Within PBEsol, the (100) surface of Si2CGe in Pmn21 (10.1 Å film) is found to have an E_vac − E_VBM of 4.90 eV.
The (0001) surface of ilmenite-type ZnSnO3 in R-3 (9.5 Å film) was studied in PBE0@PBE, where its E_vac − E_VBM equals 8.70 eV.
Within HSE06@PBE, a freestanding sheet of orthorhombic germanium monoselenide (2 layers) is found to have an E_vac − E_VBM of 4.77 eV. Measurements on GeSe (orthorhombic (GeS-type, Pnma)) find an ionisation energy of 5.47 eV (photoemission).
Within PBE, a (110) slab of monoclinic cadmium pyrovanadate (Cd2V2O7) in C2/m, #12 (11.1 Å film) is found to have an E_vac − E_VBM of 7.22 eV.
Within PBEsol, a (110) slab of cubic boron nitride (BN) in F-43m, #216 (6.4 Å film) is found to have an E_vac − E_VBM of 6.58 eV.
Within PBE, the rhombohedral In5P3AsSb(11-20) surface in R3m, #160 (8.7 Å film) is found to have an E_vac − E_VBM of 4.97 eV.
Within PBE+D3, the (111) surface of Li2O in Fm-3m (16.0 Å film) is found to have an E_vac − E_VBM of 4.12 eV.
A freestanding sheet of rhombohedral Sb2STe2 in R3m, #160 (2 layers) was studied in PBE+D3(BJ) (remark: doubtful), where its E_vac − E_VBM equals 5.68 eV.
The (100) surface of Sc2S2Se in I-4m2 (3.8 Å film) was studied in PBE, where its E_vac − E_VBM equals 5.95 eV.
the monoclinic Si3C2Ge(100) surface in C2, #5 (10.2 Å film) was studied in PBE, where its E_vac − E_VBM equals 4.81 eV.
the alpha-PbO2-type titania(100) surface (6.8 Å film) was studied in LDA, where its E_vac − E_VBM equals 8.08 eV. When TiO2 (phase not stated) is measured, the ionisation energy is 7.3 eV.
A freestanding sheet of monoclinic BiSb3Te6 in Pm, #6 (1 layer) was studied in HSE06, where its E_vac − E_VBM equals 5.26 eV.
Within HSE06@PBE, the monoclinic AlGa3N2P2(010) surface in Cm, #8 (7.0 Å film) is found to have an E_vac − E_VBM of 6.08 eV.
Within r2SCAN+D3(BJ), a sheet of WMoS4 in Cm (1 layer) is found to have an E_vac − E_VBM of 6.01 eV.
Within PBE, the (110) surface of Sc4InN5 in C2/m (12.1 Å film) is found to have an E_vac − E_VBM of 3.90 eV.
The (11-20) surface of KHgAs in P63/mmc (4.5 Å film) was studied in PBE+D3, where its E_vac − E_VBM equals 2.75 eV.
A sheet of BiCl3 was studied in r²SCAN, where its E_vac − E_VBM equals 8.03 eV.
A (11-20) thin film of GaInN2 (about 8 Å thick (on the ordered crystal's own axes), with As for the outermost In) was studied in PBE, where its E_vac − E_VBM equals 5.11 eV.
Within r²SCAN, the beta-GaInO3(100) surface (6.4 Å film) is found to have an E_vac − E_VBM of 7.01 eV.
Within optB88-vdW, the Ruddlesden-Popper barium orthoplumbate(001) surface (6.6 Å film) is found to have an E_vac − E_VBM of 3.39 eV.
The (11-20) surface of Cs2O in R-3m (4.3 Å film) was studied in AM05, where its E_vac − E_VBM equals 1.48 eV.
Within PBEsol, the (10-10) surface of Li2ZrF6 in P-31m (17.2 Å film) is found to have an E_vac − E_VBM of 8.81 eV.
Within PBE, the orthorhombic GeSiO4(110) surface in C2221, #20 (15.2 Å film) is found to have an E_vac − E_VBM of 8.24 eV.
the thortveitite-type indium disilicate(110) surface (15.4 Å film) was studied in HSE06@PBE, where its E_vac − E_VBM equals 8.65 eV.
the zinc-blende boron phosphide(110) surface in F-43m, #216 (9.6 Å film) was studied in LDA, where its E_vac − E_VBM equals 5.76 eV.
Within r²SCAN, a freestanding sheet of rhombohedral TiSSe in R3m, #160 (3 layers) (remark: doubtful: the smearing may have much effect on the result) is found to have an E_vac − E_VBM of 6.40 eV.
The (11-20) surface of HgZnSSe in P3m1 (8.1 Å film) was studied in rSCAN, where its E_vac − E_VBM equals 6.09 eV.
The (111) surface of antifluorite Li2S in Fm-3m (6.6 Å film) was studied in HSE03, where its E_vac − E_VBM equals 5.31 eV.
A freestanding sheet of GePtS2Se2 was studied in HSE06, where its E_vac − E_VBM equals 6.45 eV.
Within optB88-vdW, a sheet of WMoS2Se2 in Cm (1 layer) (remark: doubtful) is found to have an E_vac − E_VBM of 5.24 eV.
The (11-20) surface of HfSiC2 in R3m (9.9 Å film) was studied in PBEsol, where its E_vac − E_VBM equals 3.75 eV.
Within PW91, a sheet of tetradymite-type Sb2SeTe2 in R-3m (2 layers) is found to have an E_vac − E_VBM of 4.77 eV.